Calculations on NaMg2GaO4 (I-42m) with PBEsol (remark: without LO-TO splitting) yield a highest zone-center phonon of 627 cm⁻¹. In the lab, GdTaO4 (P2/c) shows a volume of 12.61 Å³/atom (diffraction). Calculations on M'-GdTaO4 with r²SCAN0 yield a volume of 12.5 Å³ per atom. Experimentally, GaAs (P63mc) has a highest zone-centre phonon of 267 cm⁻¹ (nanostructure, Raman scattering at room temperature). Calculations on wurtzite GaAs (P6_3mc) (under +2.25% shear between [0001] and [11-20]) with HSE06 (remark: without LO-TO splitting) yield a highest zone-center phonon of 269 cm⁻¹. With SCAN, we obtain for rock salt GaP (Fm-3m) a density of states within about 0.2 eV of the Fermi level of 0.516 states/eV per atom and a mean Fermi velocity of 8.224 10⁵ m/s. Calculations on VCrIr3Mn3 (P-6m2) with HSE06 (remark: doubtful: a missing or small moment may come from starting with too little spin, or none) yield a volume of 12.2 Å³ per atom. With r²SCAN+D3(BJ), we obtain for β-GaSe (+1% equibiaxial strain in (10-10)) a lowest optical phonon at the zone centre (negative if imaginary) of 15.84 cm⁻¹. Calculations on tetragonal Hf2SnSb3 (P-4m2) (+0.75% equibiaxial strain in (100)) with PBEsol yield a volume of 23.3 Å³ per atom. With PET-OMat-S (machine-learned potential), we obtain for Sr3PbO4 (Amm2) (+4.5% biaxial strain in the (100) plane) a volume of 19.1 Å³ per atom. With r²SCAN, we obtain for cubic ScNbCo4 (F-43m) (+1% equibiaxial strain in (110)) (remark: without LO-TO splitting) a highest zone-center phonon of 333 cm⁻¹. Calculations on tetragonal TaNi4Al5 (P4/mmm) with SevenNet-0 (machine-learned potential) yield a formation energy of -0.61 eV per atom. With LDA, we obtain for stannite Cu2CdSnS4 (I-42m) (under 3 GPa pressure) a volume of 19.5 Å³ per atom. Calculations on tetragonal FePt2Ni (P4/mmm) with HSEsol yield a calculated band gap of 0.00 eV. Calculations on rhombohedral CaMgZnWO6 (R3) with r²SCAN+D3(BJ) yield a highest zone-centre vibration of the computed cell of 799.0 cm⁻¹ and an energy of mixing from CaZn2WO6 and CaMg2WO6 in the R3 structure of 7.722 meV/atom. With r²SCAN, we obtain for Ru2Ir (P63/mmc) a phonon-limited resistivity at 300 K of 7.7 μΩ cm. Calculations on AlGeO3 (P-31m) with PET-MAD-S 1.6 (machine-learned potential) yield a volume of 11.7 Å³ per atom. Calculations on orthorhombic Ti2TaGe6 (C222) with HSE06 yield a formation energy of -0.39 eV per atom. Calculations on rhombohedral Hg2Zn4S5Se (R3m) (-1% equibiaxial strain in (0001)) with HSE06 yield a lowest optical phonon at the zone centre (negative if imaginary) of 23.45 cm⁻¹. Calculations on hexagonal Mn5Co (P-62m) with r²SCAN yield a volume of 10.3 Å³ per atom. With HSE06, we obtain for rhombohedral LuGaAl2Se6 (R3m) a calculated smallest direct gap of 1.399 eV. Calculations on orthorhombic CuCOBr (Pmn2_1) with PET-OMAD-S+D3(BJ) (machine-learned potential) yield a lowest optical phonon at the zone centre (negative if imaginary) of 56.59 cm⁻¹. With PBEsol, we obtain for Y2Ge2O7 (C2/m) (-1% biaxial strain in the (001) plane) (remark: without LO-TO splitting) a highest zone-center phonon of 944 cm⁻¹. In the lab, HfO2 (P21/c) shows a volume of 11.53 Å³/atom (diffraction). With PBEsol, we obtain for orthorhombic HfO2 (Pca2_1) a volume of 10.9 Å³ per atom. With PBEsol, we obtain for tetragonal Y4AgIn (P4/mmm) a resistivity times mean free path, ρλ (in the basal plane) of 15.88 10⁻¹⁶ Ω m², a resistivity times mean free path, ρλ (along c) of 64.80 10⁻¹⁶ Ω m², a Poisson's ratio (Hill average) of 0.279, a longitudinal speed of sound in a polycrystal of 3.977 km/s, a transverse speed of sound in a polycrystal of 2.201 km/s and an elastic Debye temperature of 243.7 K. With PBEsol, we obtain for AgCdHgGaTe4 (I-4) a transverse speed of sound in a polycrystal of 1.562 km/s and an elastic Debye temperature of 164.5 K. In the lab, unstrained PtSi (B31, Pnma) shows a band gap of 0 eV (a metal, no gap). With HSE06, we obtain for orthorhombic PtSi (Pnma) (+2.25% shear strain between [010] and [100]) a calculated band gap of 0.00 eV. With HSE06, we obtain for tetragonal Sc3AlN4 (I4/mmm) (+1% equibiaxial strain in (001)) a calculated smallest direct gap of 1.407 eV, an energy relative to the unstrained cell of 2.661 meV/atom and a mean in-plane stress, positive in tension of 4.099 GPa. Calculations on H2InIBr4 (P1) with HSE06+D3(BJ) yield a volume of 29.5 Å³ per atom. With PBEsol, we obtain for trigonal Cs2TiF6 (P-3m1) (remark: without LO-TO splitting) a highest zone-center phonon of 579 cm⁻¹. Calculations on In3AlSb2As2 (R3m) (+1.2% biaxial strain in the (0001) plane) with BEEF-vdW yield a volume of 32.5 Å³ per atom. Calculations on tetragonal Pb5SSe3Te (I4mm) (-2.25% [001] uniaxial strain) with WC yield a volume of 29.0 Å³ per atom. With SevenNet-l3i5 (machine-learned potential), we obtain for hexagonal In2Sb (P6_3/mmc) a volume of 28.2 Å³ per atom. Calculations on In5AlAs6 (P3m1) with HSE06 yield a calculated band gap of 0.70 eV.